{"formula": "orthorhombic FeSi2", "xc": "rVV10", "net spin moment [Bohr magnetons per atom]": 0.00}
{"formula": "rocksalt EuTe", "xc": "PBE0", "volume per atom [Å³ per atom]": 36.5, "measured": "volume 35.68 Å³/atom (diffraction)"}
{"formula": "KClO4", "sg": "Pnma", "xc": "DFT-LDA", "total (electronic + ionic) dielectric constant": 6.0, "measured": "static permittivity 5.9 (orthorhombic)"}
{"formula": "C1b MnPtSn", "xc": "DFT-LDA", "formation energy from the elements [eV/atom]": -0.13}
{"formula": "KEuPSe4", "sg": "#11", "xc": "r2SCAN meta-GGA", "volume per atom [Å³ per atom]": 29.5, "measured": "volume 29.30 Å³/atom (173 K, diffraction)"}
{"formula": "KOs2O6", "sg": "#227", "xc": "PBE0", "theoretical VBM–CBM gap [eV]": 0.00, "measured": "band gap 0 eV (a metal, no gap)"}
{"formula": "Cs2MgSn3Se8", "sg": "#19", "xc": "r2SCAN meta-GGA", "theoretical minimum direct band gap [eV]": 1.76, "measured": "band gap 1.92 eV (orthorhombic)"}
{"formula": "skutterudite CeRu4P12", "xc": "r²SCAN+rVV10", "remark": "in its own antiferromagnetic order", "net spin moment [Bohr magnetons per atom]": 0.00}
{"formula": "CaFeSi2O6", "sg": "#15", "xc": "r²SCAN0", "formation energy from the elements [eV/atom]": -2.98, "measured": "formation enthalpy -2838.8 kJ/mol (hedenbergite, 298 K)"}
{"formula": "Cr3Si", "sg": "#223", "xc": "DFT (PBEsol)", "lattice constant a [Å]": 4.465, "measured": "a = 4.56 Å"}
{"formula": "Ti5Si3", "sg": "#193", "xc": "revPBE", "formation energy from the elements [eV/atom]": -0.76, "measured": "formation enthalpy -590 kJ/mol, or -0.765 eV/atom (direct reaction calorimetry)"}
{"formula": "Y5Sn3", "sg": "#193", "xc": "DFT (PBEsol)", "volume per atom [Å³ per atom]": 27.6, "measured": "volume 28.03 Å³/atom (diffraction)"}
{"formula": "orthorhombic ZnSiN2", "xc": "DFT-LDA", "formation energy from the elements [eV/atom]": -1.10}
{"formula": "delafossite CuGaO2", "sg": "R-3m", "xc": "HSE06+D3", "remark": "the highest of several in any direction", "ωLO(q → 0) [cm⁻¹]": 787}
{"formula": "tellurobismuthite (Bi2Te3)", "xc": "vdW-DF-cx", "lattice constant a [Å]": 4.386, "c-axis length [Å]": 30.832, "measured": "a = 4.38, c = 30.6 Å (tellurobismuthite, natural mineral, trace Se, X-ray powder diffraction)"}
{"formula": "hcp Hf", "xc": "SCAN", "longitudinal acoustic velocity (vL) [km s⁻¹]": 3.67, "transverse sound velocity [km s⁻¹]": 1.98, "ΘD [K]": 236, "measured": "longitudinal speed of sound 3671 m/s (hcp, 293 K), transverse speed of sound 2000 m/s (hcp), Debye temperature 254 K"}
{"formula": "Ba4Ru3O10", "sg": "#64", "xc": "revPBE", "volume per atom [Å³ per atom]": 15.4}
{"formula": "CsBi3Se5", "sg": "#62", "xc": "r²SCAN+D3", "formation energy from the elements [eV/atom]": -0.68}
{"formula": "GdRh", "sg": "#221", "xc": "vdW-DF-cx", "volume per atom [Å³ per atom]": 19.9, "measured": "volume 20.27 Å³/atom (diffraction)"}
{"formula": "fcc Rh", "xc": "vdW-DF2", "shear modulus (isotropic average) [GPa]": 109, "orientation-averaged Young's modulus [GPa]": 275, "polycrystalline Poisson's ratio ν": 0.262, "elastic stiffness constant C11 [GPa]": 304, "elastic stiffness constant C12 [GPa]": 137, "elastic stiffness constant C13 [GPa]": 137, "measured": "shear modulus 147 GPa (fcc), Young's modulus 378.93 GPa (A1), Poisson's ratio 0.26 (fcc, 298 K, annealed), C11 413 GPa (single crystal), C12 194 GPa (single crystal)"}
{"formula": "Li2In2SiS6", "sg": "#9", "case": "with r2SCAN cell and atomic positions", "xc": "CAM-B3LYP", "theoretical minimum direct band gap [eV]": 6.03, "measured": "band gap 3.61 eV (powder)"}
{"formula": "CsTbCdSe3", "sg": "#63", "case": "r2SCAN+rVV10 optimized structure", "xc": "r²SCANh", "remark": "4f levels left out", "theoretical VBM–CBM gap [eV]": 3.20, "measured": "band gap 2.6 eV (single crystal, (001) face)"}
{"formula": "MnPS3", "sg": "#12", "xc": "PBE0", "theoretical VBM–CBM gap [eV]": 3.92, "measured": "optical gap 2.94 eV (with localised transitions between d levels at lower energies, at 5 K)"}
{"formula": "lacunar spinel GaNb4S8", "xc": "r2SCAN meta-GGA", "cohesive energy per atom [eV/atom]": 5.19}